Computed values

## cubic PbTiO3 (space group Pm-3m), at 6 GPa
MACE-MPA-0 (machine-learned potential) results
volume per atom: 12 Å^3/atom
measured: PbTiO3 (P4mm) at ambient pressure: volume 12.67 Å³/atom (158 K, diffraction)

## rock-salt TiN (space group Fm-3m)
DFT-PBEsol results
volume per atom: 9 Å^3/atom
measured: volume 9.49 Å³/atom (diffraction)

## ordered Zr0.5Hf0.5WSi2 (space group Pmm2), 4 GPa
DFT-r2SCAN results
volume per atom: 16 Å^3/atom

## MnSnO3 (space group R3c), under biaxial strain of -3% in the (0001) plane
PET-OMat-S (machine-learned potential) results
volume per atom: 12 Å^3/atom
measured: unstrained MnSnO3 (R-3): volume 12.02 Å³/atom (diffraction)

## orthorhombic tridymite (SiO2) (space group C2221), -1% biaxial strain in the (001) plane
non-SCC DFTB (tight binding) results
volume per atom: 14 Å^3/atom
measured: unstrained SiO2 (C2221): volume 15.08 Å³/atom (diffraction)

## monoclinic Ga2S3 (space group Cc)
PET-OMAD-S+D3(BJ) (machine-learned potential) results
volume per atom: 20 Å^3/atom
measured: volume 21.34 Å³/atom (294 K, diffraction)

## ordered W0.75Mo0.25Ge0.25Si1.75 (space group I4mm)
DFT-PBE results
volume per atom: 14 Å^3/atom

## ScGaN2 (space group P4/mmm), -0.8% uniaxial strain along [100]
DFT-r2SCAN results
volume per atom: 11 Å^3/atom

## YSc2Al3N6 (space group C2/m)
DFT-PBE results
volume per atom: 11 Å^3/atom

## Li4AuCuSb2 (space group R3m), +3% biaxial strain in the (0001) plane
DFT-PBEsol results
volume per atom: 17 Å^3/atom

## ordered InTe0.25Se0.25S0.5 (space group Pm), under biaxial strain of -0.75% in the (001) plane
DFT-PBEsol results
volume per atom: 26 Å^3/atom

## Ti2CuAl (space group Pmmm)
EAM (force field) results
remark: doubtful: it relaxed to a cell whose proportions differ from the given one's by over 8%
volume per atom: 16 Å^3/atom

## ordered Hf0.5Zr0.5SiO4 (space group I-4m2)
SevenNet-0 (machine-learned potential) results
volume per atom: 11 Å^3/atom

## In8P3As5 (space group Amm2)
PET-OMat-S (machine-learned potential) results
volume per atom: 28 Å^3/atom

## Cd3SnTe4 (space group Imma)
DFT-PBE results
volume per atom: 30 Å^3/atom

## NiMn (space group P4/mmm)
DFT-PBEsol results
remark: doubtful: the run may have ended in a false, metastable or unconverged electronic or spin state
volume per atom: 11 Å^3/atom
measured: volume 11.89 Å³/atom (diffraction)